orthorhombic Ag2GeS3 in #36, Bi(Ge), 1 of 6 replaced by DFT-HSE06 (remark: doubtful: a missing or small moment may come from starting with too little spin, or none) -> theoretical widest gap near the Fermi level 1.560 eV, theoretical gap between filled and empty levels 0.000 eV [measured: undoped Ag2GeS3 (Cmc21): band gap = 1.98 eV (optical absorption edge)]
MgGa5AlN2P5 in P1, far pair by DFT-PBEsol -> theoretical widest gap near the Fermi level 0.612 eV, theoretical gap between filled and empty levels 0.000 eV
Cd10SSe5Te4 in P1, I substituting for Te (site 1 of 4), 1 in 8 by DFT-HSE06 -> theoretical widest gap near the Fermi level 1.022 eV, theoretical gap between filled and empty levels 0.000 eV
monoclinic ordered WS0.25Te1.75 in #8, S(i)^×, periodic cell with 24 atoms by DFT-HSE06 -> theoretical widest gap near the Fermi level 0.506 eV, theoretical gap between filled and empty levels 0.506 eV
WO3 in P63/mcm, Cl substituting for O (next to 1 W), 1 in 18 by DFT-HSE06 -> theoretical widest gap near the Fermi level 2.053 eV, theoretical gap between filled and empty levels 0.000 eV [measured: undoped WO3 (P21/c): band gap = 2.7 eV]
rhombohedral magnesium lead sulfide MgPb3S4 in #166, V(Pb)^× (site 2 of 2), periodic cell with 32 atoms by OFR2 -> theoretical widest gap near the Fermi level 0.534 eV, theoretical gap between filled and empty levels 0.000 eV
Li2Cu2TeO6 in C2/m by HISS -> theoretical widest gap near the Fermi level 4.968 eV, theoretical gap between filled and empty levels 4.968 eV, largest spin moment on one atom 0.771 μB
CdHg2ZnTe4 in P-4m2 by DFT-HSE06 -> theoretical widest gap near the Fermi level 0.760 eV, theoretical gap between filled and empty levels 0.760 eV